At the HSE06 with spin-orbit coupling where it matters, over all directions level, MgZn3O4 (Pmn21) shows a mean electron effective mass of 0.30 electron masses.
According to r2SCAN, Mg2InAsN4 (Pmn21) has a mean electron effective mass of 0.23 electron masses.
According to HSE06 with spin-orbit coupling where it matters, over all directions, Ca2YW2O8(AsO4) (I41/a) has a mean electron effective mass of 2.35 electron masses.
According to r2SCAN, without spin-orbit coupling, over all directions, MgHgZn2S4 (I-42m) has a mean electron effective mass of 0.22 electron masses.
At the r2SCAN+rVV10, without spin-orbit coupling, over all directions level, Mg2HgCdSe4 (I-42m) shows a mean electron effective mass of 0.16 electron masses.
At the r2SCAN, without spin-orbit coupling, over all directions level, Sr3Al2O6 (I4/mmm) shows a mean electron effective mass of 0.68 electron masses.
According to HSE06 with spin-orbit coupling where it matters, over all directions, InTa3O9 (P21/m) has a mean electron effective mass of 1.01 electron masses.
According to r2SCAN+rVV10, without spin-orbit coupling, over all directions, NbO2F (Cc) has a mean electron effective mass of 0.89 electron masses.
At the HSE06 with spin-orbit coupling where it matters, over all directions level, Ba2UO5 (C2/c) shows a mean electron effective mass of 11.47 electron masses.
At the HSE06 with spin-orbit coupling where it matters, over all directions level, InGa3O6 (Cm) shows a mean electron effective mass of 0.27 electron masses.
According to r2SCAN, over all directions, SrCaSn (Pnma) has a mean electron effective mass of 0.26 electron masses.
At the r2SCAN+rVV10, without spin-orbit coupling, over all directions level, Cs2MgFe(CN)6 (Fm-3m) shows a mean electron effective mass of 2.06 electron masses.
At the r2SCAN level, TbCuTe2 (P3m1) shows a mean electron effective mass of 0.52 electron masses.
At the r2SCAN+rVV10, without spin-orbit coupling, over all directions level, InAlO3 (P63/mmc) shows a mean electron effective mass of 0.30 electron masses.
At the r2SCAN+rVV10, without spin-orbit coupling, over all directions level, Y3BiS6 (P21/m) shows a mean electron effective mass of 0.81 electron masses.
At the HSE06 with spin-orbit coupling where it matters, over all directions level, monoclinic AlNbO4 (C2/m) shows a mean electron effective mass of 1.43 electron masses.
At the r2SCAN+rVV10 level, beta-Ga2O3 (C2/m) shows a mean electron effective mass of 0.27 electron masses. When it is measured, the electron mass is 0.28 m_e (beta, monoclinic).
According to HSE06 with spin-orbit coupling where it matters, over all directions, Ti3SnO8 (Immm) has a mean electron effective mass of 0.95 electron masses.
At the r2SCAN+rVV10 level, Ruddlesden–Popper Ba3Sn2O7 shows a mean electron effective mass of 0.39 electron masses.
According to r2SCAN, without spin-orbit coupling, Bi4Ta2O11 (P-1) has a mean electron effective mass of 2.60 electron masses.
At the r2SCAN+rVV10 level, ZnHfN2 (Pna21) shows a mean electron effective mass of 0.49 electron masses.
At the r2SCAN, without spin-orbit coupling, over all directions level, AgCu2AsS4 (Pmn21) shows a mean electron effective mass of 0.15 electron masses.
According to r2SCAN, ZnB4O7 (Cmcm) has a mean electron effective mass of 0.70 electron masses.
At the HSE06 with spin-orbit coupling where it matters, over all directions level, alpha-AgGaO2 shows a mean electron effective mass of 0.37 electron masses.